Ag3Au2 [Immm, No. 71] / EAM (force field) / compression modulus: 126 GPa
HgSr2AsSb [Cmc2_1, No. 36], +1% biaxial strain in the (001) plane / Hartree-Fock / calculated VBM–CBM gap: 4.9 eV
ordered Ge0.2Si0.8C [P3m1, No. 156] / DFT (r2SCAN) / formation energy per atom: -0.2 eV atom⁻¹
MoGeO4 [Pmmm, No. 47] / DFT (PBEsol) (remark: doubtful) / cell volume per atom: 10 Å³ per atom
UFe2Ge2 [I4/mmm] / DFT (PBEsol) / a-axis lattice constant: 3.986 Å / c: 9.470 Å / density ρ: 10.92 g/cm^3 / mean nearest-neighbor separation: 2.453 Å; vs measured: a = 4.024, c = 9.964 Å (ThCr2Si2 type)
Ca4Ni4Pb [C2/m] / MACE-MPA-0 (machine-learned potential) / compression modulus: 45 GPa
In6Ag2AuPd [P2, No. 3] / optB86b-vdW (remark: doubtful: it includes the strain energy of another functional's geometry) / formation energy per atom: -0.1 eV atom⁻¹
PdCo2V4Mn [I4/mmm, No. 139] / DFT (r2SCAN) (remark: doubtful) / cell volume per atom: 13 Å³ per atom
RuSi [P63/mmc] / TM / calculated VBM–CBM gap: 0.0 eV; vs measured: RuSi (P213): band gap 0.31 eV (activated resistivity)
MnAl2Mg2S6 [C2/m, No. 12] / hybrid DFT (HSE06) / highest spin moment of any atom: 4.477 μ_B
TiZr2S4Se2 [P3m1, No. 156], +1% uniaxial strain along [11-20] / r²SCAN+D3(BJ) / cell volume per atom: 23 Å³ per atom
niobium arsenide [I4_1md, No. 109] / mBEEF / cell volume per atom: 17 Å³ per atom; vs measured: volume 17.39 Å³/atom (diffraction)
GaAlNp [P6/mmm, No. 191], +1.2% biaxial strain in the (0001) plane / HISS (remark: doubtful: the cells may be in different spin or electronic states, so their differences needn't come from the stated change) / magnetization M: 1.4 μB per atom
ZnZrO3 [R3c] / DFT (r2SCAN) (remark: doubtful) / hole effective mass m_h* harmonically averaged over directions: 2.934 mₑ
LaBaNSe [Pca2_1, No. 29] / hybrid DFT (HSE06) / cell volume per atom: 30 Å³ per atom
Ti4B2SnPb [P2/m] / DFT (PBEsol) / lowest q = 0 optical phonon frequency ν_opt (minus sign if imaginary): 71.45 cm⁻¹